Calculated properties

| Compound | Symmetry | System | Method | Remark | Result | measured |
|---|---|---|---|---|---|---|
| HfZrSe3Te | P3m1 | -0.75% uniaxial strain along [1-100] | rVV10 | without LO-TO splitting | highest zone-center phonon frequency 238 cm⁻¹ | - |
| Cs2HfCl4Br2 | C2/m | +3% biaxial strain in the (100) plane | HSE06 | - | calculated smallest direct gap 5.009 eV | - |
| InAl2P2As | I-4m2 | -1.5% biaxial strain in the (110) plane | GW (G₀W₀@r2SCAN) | - | calculated smallest direct gap 2.450 eV | - |
| Mn3Pb | P4mm | - | LDA | - | volume 13.9 Å³ per atom | - |
| LaLuFe2O6 (lanthanum lutetium iron oxide) | R32 | - | HSE12s | - | calculated band gap 3.15 eV | - |
| zinc blende Si0.5Ge0.5 | - | +2.4% biaxial strain in the (110) plane, other dimensions held | r2SCAN | without LO-TO splitting | highest zone-center phonon frequency 402 cm⁻¹ | Si0.5Ge0.5 (diamond-type random alloy, Fd-3m): highest zone-centre phonon = 490 cm⁻¹ (film, 300 K, Raman scattering) |
| GeSi11 | Pmm2 | - | r2SCANh | - | calculated band gap 1.20 eV | - |
| Ga2AlSb3 (gallium aluminum antimonide) | P3m1 | - | r2SCAN | - | lowest optical phonon at the zone centre (negative if imaginary) 30.47 cm⁻¹ | - |
| KRhSe2 (potassium rhodium selenide) | R3m | -1.5% biaxial strain in the (0001) plane | HSE06 | - | lattice constant a 3.762 Å; lattice constant c 21.98 Å; density 5.545 g/cm³; mean distance to the nearest neighbour 2.685 Å; shortest distance from Se to its first shell of neighbours 2.500 Å; longest distance from Se to its first shell of neighbours 2.503 Å | - |
| LiCa4Al3N6 (lithium calcium aluminum nitride) | Im-3m | - | r2SCAN | - | density 2.476 g/cm³; mean distance to the nearest neighbour 2.018 Å; lattice constant a 7.638 Å; mean distance from the Al site to its 2 nearest neighbours 1.699 Å | - |
| HfSnO4 (hafnium tin oxide) | C2/c | +0.75% biaxial strain in the (100) plane | PBEsol | - | static dielectric constant 22.9 | - |
| Lu-Ni-In compound LuNi4In | F-43m | - | AM05 | - | calculated band gap 0.00 eV | - |